Calculations on a (11-20)-oriented surface of hexagonal PdSn in P63/mmc, #194 (4.1 Å thin film) with EV93 (remark: doubtful) yield a density of states within about 0.2 eV of the Fermi level of 0.648 states/eV per atom.
With SevenNet-0 (machine-learned potential), we obtain for Cu3AgBi2O8 in P-1 a transverse speed of sound in a polycrystal of 2.122 km/s and an elastic Debye temperature of 307.8 K.
With r2SCAN, we obtain for a (100)-oriented surface of orthorhombic YCo2AlC in Cmcm, #63 (7.6 Å thin film) a surface energy of 2.25 J/m².
With PBEsol, we obtain for Co substituting for Fe in LiFeAl2O6 in C2/m (1 in 5) (remark: not the ground state; doubtful: two programs disagree under PBEsol) a substitution energy of 1.58 eV.
Calculations on a neutral Au vacancy (V(Au)) in tetragonal CaAuCuGe2 in I-4m2, #119 (25-atom supercell) with r²SCAN+SOC yield a density of states within about 0.4 eV of the Fermi level of 0.358 states/eV per atom.
Experiment gives SrCO3 (Pnma) a longitudinal speed of sound of 5.3 km/s (isotropic average from Brillouin elastic constants) and a transverse speed of sound of 2.8 km/s (isotropic average from Brillouin elastic constants). Experiment gives SrCO3 (strontianite (aragonite type), Pnma) a shear modulus of 32 GPa (single crystal, 298 K, from single-crystal stiffnesses, Brillouin spectroscopy). Calculations on SrCO3 in P21/m with SevenNet-l3i5 (machine-learned potential) yield a shear modulus (Hill average) of 23.59 GPa, a Young's modulus (Hill average) of 62.07 GPa, a Poisson's ratio (Hill average) of 0.316, a longitudinal speed of sound in a polycrystal of 4.996 km/s, a transverse speed of sound in a polycrystal of 2.592 km/s and an elastic Debye temperature of 358.7 K.
With r²SCAN+rVV10, we obtain for a (010)-oriented surface of orthorhombic InGa2N2As in Imm2, #44 (5.4 Å thin film) a calculated band gap of 0.00 eV.
With r2SCAN, we obtain for a neutral Sc antisite on the In site (Sc(In)) (10-fold site) in hexagonal Sc3Co2In4 in P-6, #174 (27-atom cell, chemical potentials of the pure elements) a formation energy of 0.04 eV.
Calculations on orthorhombic La2Rh3PtP4 in C222, #21 with PBEsol yield a lattice constant a of 5.911 Å, a lattice constant b of 5.926 Å and a lattice constant c of 9.537 Å.
Calculations on Pd substituting for Pt in BaMgPt2Al in I-4m2 (1 in 10) with WC (remark: doubtful: it includes the strain energy of another functional's geometry) yield a substitution energy of 0.48 eV.
With PBEsol, we obtain for a neutral O interstitial defect (O(i)) in cubic V3Zn2N in P4132, #213 (24-atom supercell) a calculated gap between filled and empty levels of 0.000 eV.
Calculations on NbNiSi in P4/nmm with PBEsol yield an elastic constant C33 of 377.2 GPa, an elastic constant C44 of 116.8 GPa, a Poisson's ratio (Hill average) of 0.281, a longitudinal speed of sound in a polycrystal of 7.020 km/s, a transverse speed of sound in a polycrystal of 3.873 km/s and an elastic Debye temperature of 542.1 K.
Calculations on tetragonal CuGaAl in P4/nmm, #129 with PET-OMat-S (machine-learned potential) yield a volume of 16.2 Å³ per atom.
Calculations on the (110) surface of NaAlSe2 in I-42d (9.4 Å film) with r2SCAN yield an electron affinity of 2.54 eV.
Calculations on a neutral H interstitial in SrTcO3 in Imma (30-atom cell) with r²SCAN+D3(BJ) yield a density of states within about 0.4 eV of the Fermi level of 0.570 states/eV per atom.
With PBEsol+DMFT, we obtain for the (110) surface of Fe4CoAl in P4/mmm (7.9 Å film) a largest lasting moment of a d shell in the paramagnet of 2.459 μB and a largest instantaneous moment of a d shell of 2.721 μB.
With PBEsol, we obtain for substitutional Ru on the Rh site (Ru(Rh)) (site 2 of 5) in tetragonal CrFeRh14 in P4/mmm, #123 (site fraction 1/28) a substitution energy of 0.15 eV.
Calculations on P substituting for Se (site 4 of 4) in a sheet of ZrSn2S2Se4 (1 in 12) with HSE06 (remark: doubtful: the k-mesh, or the interpolation on it, may be too coarse) yield a work function of 6.37 eV.
In experiments on CdSe (hexagonal, P63mc), the band gap is 1.74 eV. Calculations on CdSe in Fm-3m with HSE06 yield a calculated widest gap near the Fermi level of 0.304 eV and a calculated gap between filled and empty levels of 0.304 eV.
With AM05, we obtain for a (11-20)-oriented surface of trigonal La2Pt3PdSn2 in P3m1, #156 (4.6 Å thin film) (remark: doubtful: it includes the strain energy of another functional's geometry) a surface energy of 1.15 J/m².
Calculations on trigonal NiRe2O8 in P-3m1, #164 with HISS yield a calculated band gap of 5.73 eV.
With optB88-vdW, we obtain for a nanosheet of monoclinic PtSSe in Cm, #8 (1 monolayer) (remark: doubtful) an electron affinity of 4.91 eV.
Calculations on orthorhombic Ca2MnO4 in Pbam, #55 with PBEsol (remark: without LO-TO splitting) yield a highest zone-center phonon of 651 cm⁻¹.
Calculations on orthorhombic Zr3GaN in Cmcm, #63 with r2SCAN yield a formation energy of -1.22 eV per atom.
With r2SCAN, we obtain for a (001)-oriented surface of orthorhombic ordered K0.5Li0.5CuCl2 in I222, #23 (8.0 Å thin film) an ionization energy of 5.45 eV.
Calculations on tetragonal LaRuNiGa2 in P4/nmm, #129 with HSE06 yield a density of states within about 0.4 eV of the Fermi level of 0.476 states/eV per atom.
With PBEsol, we obtain for a neutral As antisite on the Os site (As(Os)) in filled skutterudite LaOs4As12 (34-atom cell, chemical potentials of the pure elements) a formation energy of 2.10 eV.
With HSE06, we obtain for a film with its surfaces parallel to the (100) planes of Ba2MgF6 (about 8 Å thick, orientation given in the ordered crystal's axes, with hydrogen in place of the outermost fluorine) an ionization energy of 5.44 eV.
With PBEsol, we obtain for monoclinic TiCuAl5 in Cm, #8 a density of states within about 0.4 eV of the Fermi level of 0.576 states/eV per atom.
With PBEsol, we obtain for a (101)-oriented surface of tetragonal Hf2AgZn2 in P4/mbm, #127 (10.2 Å thin film) a surface energy of 2.01 J/m².
With r2SCAN, we obtain for a neutral Ga antisite on the Rh site (Ga(Rh)) in triclinic Rh2Ga5 in P-1, #2 (Rh-rich limit, 28-atom supercell) a formation energy of 3.61 eV.
Calculations on Ca8Pd6CuAg in Fmm2 with r2SCAN yield a density of 4.929 g/cm³, a mean distance to the nearest neighbour of 2.858 Å, a lattice constant a of 7.944 Å, a lattice constant b of 8.826 Å, a lattice constant c of 21.73 Å and a mean distance from Cu to its 2 nearest neighbours of 2.563 Å.